{"compound": "hcp Ag", "space_group": "P63/mmc", "system": "-2% biaxial strain parallel to (0001)", "method": "DFT (LDA)", "length of lattice vector a [angstrom]": 2.778, "c-axis length [angstrom]": 4.713, "ρ [g cm⁻³]": 11.38, "mean NN distance [angstrom]": 2.778, "minimum distance from Ag to its nearest neighbors [angstrom]": 2.778, "maximum first-shell bond length around silver [angstrom]": 2.850, "observed": "unstrained Ag (P63/mmc): a = 2.93, c = 4.79 Å (diffraction); unstrained Ag (phase not stated): density = 10.5 g/cm³ (293 K, cubic)"}
{"compound": "As6 Ga1 In6 P1", "space_group": "R3m", "method": "DFT (r2SCAN)", "length of lattice vector a [angstrom]": 4.256, "c-axis length [angstrom]": 73.14, "ρ [g cm⁻³]": 5.382, "mean NN distance [angstrom]": 2.589}
{"compound": "Fe1 Te2 Zr6", "space_group": "P-62m", "method": "DFT-PBEsol", "length of lattice vector a [angstrom]": 7.726, "c-axis length [angstrom]": 3.552, "ρ [g cm⁻³]": 7.762, "mean NN distance [angstrom]": 2.778, "observed": "a = 7.752, c = 3.626 Å (single crystal, single-crystal diffraction)"}
{"compound": "Ca5ZnO6", "space_group": "P-6m2", "system": "+1.5% biaxial strain in the (0001) plane", "method": "DFT (r2SCAN)", "length of lattice vector a [angstrom]": 4.008, "c-axis length [angstrom]": 13.88, "ρ [g cm⁻³]": 3.111, "mean NN distance [angstrom]": 2.229, "minimum distance from Zn to its nearest neighbors [angstrom]": 2.116, "maximum first-shell bond length around zinc [angstrom]": 2.314}
{"compound": "Ge2 Ta1", "space_group": "I4/mmm", "system": "3 GPa", "method": "DFT-PBEsol", "length of lattice vector a [angstrom]": 3.340, "c-axis length [angstrom]": 8.408, "ρ [g cm⁻³]": 11.55, "mean NN distance [angstrom]": 2.737, "average distance from the Ta site to its 10 nearest neighbors [angstrom]": 2.754, "observed": "Ge2 Ta1 (CrSi2 type, P6222) at ambient pressure: density = 11.392 g/cm³ (X-ray density)"}
{"compound": "ordered WS0.25Se1.5Te0.25", "space_group": "Cm", "system": "-1.5% biaxial strain parallel to (100)", "method": "r2SCAN+D3(BJ)", "length of lattice vector a [angstrom]": 27.13, "b lattice parameter [angstrom]": 3.262, "c-axis length [angstrom]": 5.644, "ρ [g cm⁻³]": 9.306, "mean NN distance [angstrom]": 2.506, "minimum distance from W to its nearest neighbors [angstrom]": 2.397}
{"compound": "Cd2 S1 Se2 Zn1", "space_group": "Cm", "system": "+2% biaxial strain parallel to (100)", "method": "DFT (r2SCAN)", "length of lattice vector a [angstrom]": 15.05, "b lattice parameter [angstrom]": 4.230, "c-axis length [angstrom]": 10.21, "ρ [g cm⁻³]": 5.114, "mean NN distance [angstrom]": 2.515, "minimum distance from S to its nearest neighbors [angstrom]": 2.386}
{"compound": "AlTaO4", "space_group": "C2/m", "system": "+1.5% uniaxial strain along [010]", "method": "DFT-PBE", "length of lattice vector a [angstrom]": 12.20, "b lattice parameter [angstrom]": 3.869, "c-axis length [angstrom]": 6.495, "ρ [g cm⁻³]": 6.179, "mean NN distance [angstrom]": 1.883, "minimum distance from Al to its nearest neighbors [angstrom]": 1.832, "observed": "AlTaO4 (C2/m): a = 12.135, b = 3.776, c = 6.449 Å (database entry for the structure in Z. Anorg. Allg. Chem. 596, on the paper's own axes); unstrained AlTaO4 (alumotantite, Pbcn): density = 7.47 g/cm³"}
{"compound": "C2 Nb3 V1", "space_group": "P3m1", "method": "DFT-PBE", "length of lattice vector a [angstrom]": 3.092, "c-axis length [angstrom]": 9.717, "ρ [g cm⁻³]": 7.301, "mean NN distance [angstrom]": 2.149, "minimum distance from Nb to its nearest neighbors [angstrom]": 2.184, "maximum first-shell bond length around niobium [angstrom]": 2.193}
{"compound": "Pt3IrSi4", "space_group": "Cm", "method": "DFT (r2SCAN)", "length of lattice vector a [angstrom]": 11.04, "b lattice parameter [angstrom]": 7.180, "c-axis length [angstrom]": 5.989, "ρ [g cm⁻³]": 12.46, "mean NN distance [angstrom]": 2.409, "β angle of the conventional unit cell [degrees]": 90.02}
{"compound": "ordered Cd0.6Hg0.4S0.4Te0.6", "space_group": "Cm", "system": "+3% biaxial strain parallel to (001)", "method": "DFT (LDA)", "length of lattice vector a [angstrom]": 23.38, "b lattice parameter [angstrom]": 4.487, "c-axis length [angstrom]": 5.849, "ρ [g cm⁻³]": 6.652, "mean NN distance [angstrom]": 2.625, "minimum distance from Hg to its nearest neighbors [angstrom]": 2.547}
{"compound": "Ni1 Ru1", "space_group": "Pm-3m", "system": "1.5 GPa", "method": "DFT-PBEsol", "length of lattice vector a [angstrom]": 2.873, "ρ [g cm⁻³]": 11.19, "mean NN distance [angstrom]": 2.488, "average distance from the Ru site to its 8 nearest neighbors [angstrom]": 2.488}
{"compound": "AlB5N6", "space_group": "P-62m", "system": "-1.5% uniaxial strain along [1-100]", "method": "PBE+D3(BJ)", "length of lattice vector a [angstrom]": 4.482, "c-axis length [angstrom]": 6.444, "ρ [g cm⁻³]": 2.421, "mean NN distance [angstrom]": 1.475, "minimum distance from B to its nearest neighbors [angstrom]": 1.400, "maximum first-shell bond length around boron [angstrom]": 1.514}
{"compound": "ordered Cd0.75Zn0.25S", "space_group": "Pm", "system": "-0.5% biaxial strain parallel to (001)", "method": "DFT-PBEsol", "length of lattice vector a [angstrom]": 6.975, "b lattice parameter [angstrom]": 4.002, "c-axis length [angstrom]": 13.47, "ρ [g cm⁻³]": 4.756, "mean NN distance [angstrom]": 2.430, "minimum distance from Cd to its nearest neighbors [angstrom]": 2.489}
{"compound": "ordered Hf0.5Ti0.5O2", "space_group": "P-4m2", "method": "DFT (r2SCAN)", "length of lattice vector a [angstrom]": 3.476, "c-axis length [angstrom]": 5.160, "ρ [g cm⁻³]": 7.732, "mean NN distance [angstrom]": 1.976, "minimum distance from Ti to its nearest neighbors [angstrom]": 1.953, "maximum first-shell bond length around titanium [angstrom]": 1.953, "observed": "Hf0.5Ti0.5O2 (Pbcn): density = 7.21 g/cm³"}
{"compound": "ordered In0.25Al0.75N", "space_group": "P3m1", "method": "DFT-PBEsol", "length of lattice vector a [angstrom]": 3.207, "c-axis length [angstrom]": 10.46, "ρ [g cm⁻³]": 4.487, "mean NN distance [angstrom]": 1.914, "minimum distance from N to its nearest neighbors [angstrom]": 1.873, "maximum first-shell bond length around nitrogen [angstrom]": 2.067}
{"compound": "Ga2 In1 N3", "space_group": "P3m1", "method": "DFT-PBE", "length of lattice vector a [angstrom]": 3.335, "c-axis length [angstrom]": 16.41, "ρ [g cm⁻³]": 6.226, "mean NN distance [angstrom]": 1.993}
{"compound": "Hf1 S1 Se1", "space_group": "P-3m1", "system": "+1.5% biaxial strain parallel to (0001)", "method": "PBE+D3(BJ)", "length of lattice vector a [angstrom]": 3.718, "c-axis length [angstrom]": 23.57, "ρ [g cm⁻³]": 6.816, "mean NN distance [angstrom]": 2.617, "minimum distance from Se to its nearest neighbors [angstrom]": 2.669, "maximum first-shell bond length around selenium [angstrom]": 2.669}
{"compound": "ilmenite-type MnSnO3", "space_group": "R-3", "system": "-0.75% [1-100] uniaxial strain", "method": "DFT-PBEsol", "length of lattice vector a [angstrom]": 5.332, "c-axis length [angstrom]": 14.47, "ρ [g cm⁻³]": 6.164, "mean NN distance [angstrom]": 2.058, "minimum distance from Sn to its nearest neighbors [angstrom]": 2.046, "maximum first-shell bond length around tin [angstrom]": 2.132, "observed": "unstrained MnSnO3 (R-3): a = 5.359, c = 14.505 Å (diffraction)"}
{"compound": "Cu2 Mo1 S6 Sn1", "space_group": "R3", "method": "DFT-PBE", "length of lattice vector a [angstrom]": 6.270, "c-axis length [angstrom]": 17.31, "ρ [g cm⁻³]": 4.515, "mean NN distance [angstrom]": 2.291}
{"compound": "Mo1 Se2", "system": "2D sheet", "method": "DFT-PBE", "length of lattice vector a [angstrom]": 3.318, "mean NN distance [angstrom]": 2.541, "thickness t measured between outermost atomic centres [angstrom]": 3.339, "minimum distance from Se to its nearest neighbors [angstrom]": 2.541, "maximum first-shell bond length around selenium [angstrom]": 2.541}
{"compound": "ordered Si0.5Sn0.5", "space_group": "Imm2", "system": "-1.2% biaxial strain parallel to (001)", "method": "DFT-PBEsol", "length of lattice vector a [angstrom]": 4.144, "b lattice parameter [angstrom]": 4.196, "c-axis length [angstrom]": 18.18, "ρ [g cm⁻³]": 4.625, "mean NN distance [angstrom]": 2.522, "minimum distance from Sn to its nearest neighbors [angstrom]": 2.571}
{"compound": "Mo2 Re1", "space_group": "Fmmm", "system": "-1% biaxial strain parallel to (001)", "method": "DFT-PBEsol", "length of lattice vector a [angstrom]": 3.070, "b lattice parameter [angstrom]": 4.363, "c-axis length [angstrom]": 13.35, "ρ [g cm⁻³]": 14.05, "mean NN distance [angstrom]": 2.667, "minimum distance from Mo to its nearest neighbors [angstrom]": 2.667}
{"compound": "ordered Ga0.25Al0.75P0.5As0.5", "space_group": "Pm", "system": "+0.8% [001] uniaxial strain", "method": "DFT-PBEsol", "length of lattice vector a [angstrom]": 6.822, "b lattice parameter [angstrom]": 3.928, "c-axis length [angstrom]": 6.875, "ρ [g cm⁻³]": 3.472, "mean NN distance [angstrom]": 2.394, "minimum distance from P to its nearest neighbors [angstrom]": 2.375}
{"compound": "ordered W0.5Mo0.5S2", "space_group": "P-6m2", "method": "PBE+D3(BJ)", "length of lattice vector a [angstrom]": 3.151, "c-axis length [angstrom]": 12.10, "ρ [g cm⁻³]": 6.516, "mean NN distance [angstrom]": 2.403, "minimum distance from Mo to its nearest neighbors [angstrom]": 2.400, "maximum first-shell bond length around molybdenum [angstrom]": 2.400}
{"compound": "F1 Fe4 O5 Rb1", "space_group": "C2/m", "method": "PBE+U", "length of lattice vector a [angstrom]": 5.652, "b lattice parameter [angstrom]": 5.672, "c-axis length [angstrom]": 8.635, "β angle of the conventional unit cell [degrees]": 90.40}
{"compound": "O6 Pb2 Sc1 Ta1", "space_group": "Amm2", "system": "+2.4% biaxial strain parallel to (010)", "method": "DFT-PBEsol", "length of lattice vector a [angstrom]": 8.280, "b lattice parameter [angstrom]": 5.675, "c-axis length [angstrom]": 5.979, "ρ [g cm⁻³]": 8.705, "mean NN distance [angstrom]": 2.043, "minimum distance from Sc to its nearest neighbors [angstrom]": 2.003}
{"compound": "ordered MoSe1.5Te0.5", "space_group": "P3m1", "method": "PBE+D3(BJ)", "length of lattice vector a [angstrom]": 3.331, "c-axis length [angstrom]": 12.97, "ρ [g cm⁻³]": 7.416, "mean NN distance [angstrom]": 2.561}
{"compound": "C5 Nb2 Ta2 Ti1", "space_group": "Cm", "method": "DFT-PBE", "length of lattice vector a [angstrom]": 10.45, "b lattice parameter [angstrom]": 3.149, "c-axis length [angstrom]": 7.719, "ρ [g cm⁻³]": 9.848, "mean NN distance [angstrom]": 2.201, "β angle of the conventional unit cell [degrees]": 119.5}
{"compound": "Hf1 Os1", "space_group": "Pm-3m", "system": "-2% biaxial strain parallel to (111)", "method": "DFT-PBE", "length of lattice vector a [angstrom]": 3.232, "ρ [g cm⁻³]": 18.15, "mean NN distance [angstrom]": 2.774, "minimum distance from Os to its nearest neighbors [angstrom]": 2.774, "maximum first-shell bond length around osmium [angstrom]": 2.871, "perpendicular strain ε_⊥ along the (111) normal [%]": 1.875, "observed": "unstrained Hf1 Os1 (Pm-3m): a = 3.239 Å (diffraction)"}
{"compound": "Al4 Cu1 Ru1", "space_group": "I422", "system": "-0.5% [110] uniaxial strain", "method": "DFT-PBE", "length of lattice vector a [angstrom]": 5.990, "c-axis length [angstrom]": 5.177, "ρ [g cm⁻³]": 4.872, "mean NN distance [angstrom]": 2.566, "minimum distance from Cu to its nearest neighbors [angstrom]": 2.563, "maximum first-shell bond length around copper [angstrom]": 2.589}
{"compound": "SnGe", "space_group": "R-3m", "system": "+2% biaxial strain in the (0001) plane", "method": "DFT (r2SCAN)", "length of lattice vector a [angstrom]": 4.420, "c-axis length [angstrom]": 21.29, "ρ [g cm⁻³]": 5.294, "mean NN distance [angstrom]": 2.650, "minimum distance from Sn to its nearest neighbors [angstrom]": 2.654, "maximum first-shell bond length around tin [angstrom]": 2.775}